Computed values

Crystal & Symmetry & System & Functional & Result & measured \\
\hline
Li2MnI4 & Cmmm & - & r²SCAN+rVV10 & density 4.60 g/cm³; energy above competing phases 1 meV/atom; cohesive energy 2.92 eV/atom & - \\
hexagonal NiSe & P6$_{3}$/mmc & - & DFT-r2SCAN & density 7.08 g/cm³; cohesive energy 3.94 eV/atom & density 7.2 g/cm³ (hexagonal, 298 K); NiSe (phase not stated): cohesive energy 728 kJ/mol, or 3.77 eV per atom (heats of formation) \\
Cu2ZnTiS4 & I-4, No. 82 & - & r²SCANh & calculated band gap 1.6 eV & - \\
RbFe$_{2}$OF$_{5}$ & I4$_{1}$md & - & r²SCAN+U & formation energy -2.6 eV/atom & - \\
Ti$_{4}$O$_{5}$ & I4/m & - & r²SCAN+U & formation energy -2.9 eV/atom & - \\
YAsTe & Pnma & - & DFT-PBE & formation energy -1.2 eV/atom & - \\
KSnBi & P63mc & - & DFT-HSE06 & calculated least direct gap 0.22 eV & - \\
LaRhH$_{6}$ & F-43m & - & DFT-HSE06 & calculated band gap 4.0 eV & - \\
BaCu2Ge2 & I4/mmm & no spin & DFT-r2SCAN & shear modulus 36 GPa; Young's modulus 91 GPa & - \\
NiZr4S8 & P3m1 & u: 8.7, double counting: fixed, kelvin: 600 & PBEsol+DMFT at 600 K with U = 8.7 eV and a fixed double counting, paramagnetic & paramagnet's gap by DMFT 0.0 eV; mass enhancement by DMFT 2.9; electronic heat capacity coefficient γ by DMFT, per formula unit 5.8 mJ/(mol K²); paramagnet's largest lasting local moment along one axis by DMFT 0.7 μB; largest instantaneous local moment along one axis by DMFT 1.05 μB & - \\
inverse Heusler Fe$_{2}$CoGa & - & - & DFT-r2SCAN & volume 12 Å³/atom & Fe2CoGa (Fm-3m): volume 11.99 Å³/atom (diffraction) \\
RhTeBr & P3m1 & - & r²SCAN+rVV10 & calculated band gap 1.0 eV & - \\
MnCoGa$_{4}$ & P4$_{2}$/mmc & - & DFT-r2SCAN & spin polarisation of a current along its best direction 0.0 %; largest altermagnetic splitting 0.00 eV; mean altermagnetic splitting 0.000 eV; lead of the best altermagnetic order over the best other -131.6 meV per magnetic atom & - \\
LiReO$_{4}$ & R-3 & - & r²SCAN+rVV10 & bulk modulus 7 GPa & - \\
ScVH4 & P63/mmc & - & DFT-r2SCAN & density 3.55 g/cm³; energy above competing phases 114 meV/atom; cohesive energy 3.41 eV/atom; states at Fermi level 0.22 per eV per atom & - \\
BeO & Pbam & - & DFT-r2SCAN & density 2.98 g/cm³; energy above competing phases 17 meV/atom; cohesive energy 6.28 eV/atom & BeO (P63mc): density 2.9 g/cm³ (discontinuous fibre), cohesive energy 1183.1 kJ/mol, or 6.131 eV per atom (298.15 K, enthalpy of atomisation at 298 K) \\
Sr$_{2}$BN$_{2}$Cl & Pnma & - & DFT-HSE06 & calculated least direct gap 4.11 eV & - \\
Co$_{2}$Al$_{2}$Cr$_{7}$S$_{16}$ & R3m & - & DFT-r2SCAN & magnetic moment 0.0 μB/atom & - \\
KNaPt3Cu & R3m & - & DFT-r2SCAN & magnetic moment 0.0 μB/atom & - \\
Cu$_{5}$Fe$_{3}$S$_{6}$Cl$_{2}$ & I-43m & transition: Néel & r²SCAN linear response, Monte Carlo & Néel temperature by linear response 798 K & - \\
Na$_{2}$SnS$_{3}$ & C2/m & - & HSEsol & calculated band gap 2.6 eV & - \\
Sc2IrO6 & P-31m & - & DFT-r2SCAN & volume 11 Å³/atom & - \\
Pd2InBi2 & P4/mmm & - & DFT-r2SCAN & formation energy -0.3 eV/atom & - \\
Ca2CrO3 & Immm & - & r²SCAN+U & density 3.90 g/cm³ & - \\